Simulation summary

At the HSE06, on the structure from r²SCAN+rVV10 level, monoclinic MnSb2S4 [C2/m] shows an ε_inf of 8.62. At the r²SCAN level, AgBa5P3 [P6_3/mcm] shows a D_calc of 4.86 g/cm3, an E_compound − E_competing phases of 95 meV atom⁻¹ and a cohesive energy (E_coh) of 3.57 eV per atom. At the Eliashberg theory (on r²SCAN's linear response, with PBEsol's spin-orbit correction) level, ZrHfCN [R3m] (spin-orbit: if heavy) shows a Tc (isotropic Migdal–Eliashberg) of 1.9 K, a r2SCAN superconducting critical temperature from the anisotropic Eliashberg equations with any spin–orbit coupling (SOC) correction applied of 2.0 K, a λ of 0.48, a logarithmic moment ω_log of the Eliashberg spectral function at the r2SCAN level, after any spin-orbit correction of 35.5 meV, an electronic heat capacity coefficient calculated with r2SCAN, after any correction for spin-orbit interaction of 3.29 mJ/(mol K²) and a defect-free London length λL calculated with r2SCAN, including the spin-orbit correction if any of 36 nm. According to r²SCAN, for the best-conducting or the mean polarisation, AlB2-type uranium disilicide (remark: above a zero of ε1 at 0.88 eV that is too damped to count) has a lowest plasmon resonance energy (max-conductivity or avg. polarization) of 16.60 eV. At the HSE06+D3 level, tetragonal tin(II) oxide shows a formation enthalpy of -1.3 eV per atom. When SnO (P4/nmm) is measured, the formation enthalpy is -285.8 kJ/mol (298 K). At the r²SCAN level, a (10-13)-oriented surface of Ti4SiN3 [P-3m1] shows a surface energy of 1.8 J m⁻². According to B3LYP, Ti7AlKO16 [Pm] has an ε_inf of 3.37, a lowest optical phonon frequency at Γ of 61 cm^-1 and a highest zone-centre vibrational frequency including the LO shift of 880 cm^-1. At the r²SCAN level, ScPdTe [F-43m] shows an average volume per atom of 22 Å^3/atom. According to optB86b-vdW, MgAcSb2 [Pbcm] has a formation enthalpy of -0.8 eV per atom. At the r²SCAN+U level, Mg4NiO5 [R-3m] (temperature: 300) shows a four-phonon contribution to the total scattering rate of heat-carrying phonons at 300 K (BTE, r2SCAN+U) of 8.3 %, a thermal-conductivity-weighted median phonon mean free path Λ50 at 300 K (Boltzmann transport, r2SCAN with Hubbard U) of 17.7 nm and a gain in phonon thermal conductivity at 300 K with a single isotope per element (r2SCAN with a Hubbard U) of 9.2 %. According to r²SCAN, a (1 1 0)-oriented surface of Be2Pt [I4/mmm] has a work function Φ of 5.4 eV. At the AMSET without the carriers' screening of phonons (r²SCAN's bands fitted to HSE06's, with spin-orbit coupling) level, Sn2Zn2AsP3 [C2] shows a p-type Seebeck coefficient S (10¹⁹ cm⁻³, 900 K, AMSET) of 462 μV/K, an inverse hole lifetime due to polar phonons in the impurity-free crystal at 900 K of 54.6 per ps, a POP share of the total hole scattering rate at 900 K (pure crystal) of 86 % and an AMSET electrical conductivity at 900 K for a hole concentration of 10¹⁹ cm⁻³ of 72 S/cm. According to AMSET without the carriers' screening of phonons (r²SCAN's bands fitted to HSE06's, with spin-orbit coupling), ScSbTe3 [R3m] (temperature: 600, bands: hse06, carriers: holes, doping: 19) has a POP share of the total hole scattering rate at 600 K (pure crystal) of 92 %, an inverse hole lifetime due to polar phonons in the impurity-free crystal at 600 K of 93.0 per ps and a p-type Seebeck coefficient S (10¹⁹ cm⁻³, 600 K, AMSET) of 246 μV/K. At the r²SCAN+rVV10 level, Bi2BeCs4 [R-3m] (temperature: 300) shows a r2SCAN-BTE phonon thermal conductivity at 300 K, maximised over all directions of 0.48 W/(m K), an isotopically pure average lattice thermal conductivity at 300 K (r2SCAN, BTE) of 0.48 W/(m K), a four-phonon scattering fraction for heat-carrying modes at 300 K from the Boltzmann transport equation with r2SCAN of 17.6 %, a thermal-conductivity-weighted median phonon mean free path at 300 K from r2SCAN BTE calculations of 11.3 nm, a lattice thermal conductivity κa at 300 K from r2SCAN BTE calculations of 0.48 W/(m K) and a component of the lattice thermal conductivity tensor along b at 300 K (DFT-r2SCAN, BTE) of 0.48 W/(m K). According to r²SCAN, Ga3Fe2N5 [C2] has a largest local moment of 3.41 Bohr magnetons, a Js of 0.00 T and an energy advantage of parallel spin alignment over the best alternative arrangement of -449 meV per magnetic atom. According to r²SCAN+rVV10, As4S6 (diarsenic trisulfide) [Fd-3m] has a bulk modulus B0 of 6 GPa. When As4S6 (amorphous) is measured, the bulk modulus is 13 GPa. According to r²SCAN with the gap of HSE06, with independent particles, InSnO2 [I4/mmm] has a k_film(248 nm) of 1.44 and a 248 nm refractive index (RI) of the film of 2.36. At the GGA-PBEsol level, Pt2ScSi [Cmcm] shows a formation enthalpy of -1.2 eV per atom. According to r²SCAN, SnCoHf [P-62m] has a G of 79 GPa and a Young's modulus of 202 GPa. According to r²SCAN+rVV10, RhSiSe [Pbca] has a G of 84 GPa and a Young's modulus of 211 GPa. At the HSE level, Sb2O3 (diantimony trioxide) [Fd-3m] shows a calculated minimum direct band gap of 4.35 eV. Experiment gives Sb2O3 (Pccn) a band gap of 3.32 eV (powder, UV-Vis diffuse reflectance). According to r²SCAN+rVV10, LaTe3 [Cmcm] has a D_calc of 6.70 g/cm3, an E_compound − E_competing phases of -12 meV atom⁻¹, a cohesive energy (E_coh) of 4.19 eV per atom and an electronic density of states at the Fermi level N(EF) of 0.20 per eV per atom. When it is measured, the density is 6.88 g/cm³ (orthorhombic (pseudotetragonal)). According to r²SCAN, the (110) surface of orthorhombic ZnSiN2 [Pna21] has a surface energy of 2.1 J m⁻². According to r²SCAN+U+rVV10, Mg7MnO14As2 [P3] has a formation enthalpy of -2.4 eV per atom. At the GGA-PBEsol level, a (0 1 0)-oriented surface of NbTi2N4 [Cmmm] shows a surface energy of 1.0 J m⁻². According to phonons alone in r²SCAN, at 300 K, Sc3BeB5 [P-62m] (spin-orbit: if heavy) has a resistivity due to electron-phonon scattering at 300 K of 13.86 uOhm cm and an electron MFP at 300 K (r²SCAN, incl. SOC correction if any) of 10.5 nm. At the r²SCAN level, Hg2Si3O8 [P2_1/c] shows a bulk modulus B0 of 23 GPa. According to G0W0@r²SCAN, with spin-orbit coupling where it matters, averaged at 300 K, over all directions, spinel magnesium thioaluminate has a G₀W₀ mean hole effective mass mh* of 0.96 m_e. At the r²SCAN+rVV10 level, Hf2O3Se [P21] shows a calculated minimum direct band gap of 3.32 eV. According to r²SCAN+rVV10, YB [R-3m] has a D_calc of 4.93 g/cm3, a cohesive energy (E_coh) of 5.77 eV per atom and an electronic density of states at the Fermi level N(EF) of 0.458 per eV per atom. According to B3LYP, Ti9Sn4O26 [C2/m] has a net magnetic moment μ of 0.0 Bohr magnetons per atom. According to r²SCAN, Ga2CoMg [I4/mmm] has a largest local moment of 1.23 Bohr magnetons, a Js of 0.00 T, an absolute DOS spin polarization at EF of 0.00 % and an energy advantage of parallel spin alignment over the best alternative arrangement of -31 meV per magnetic atom.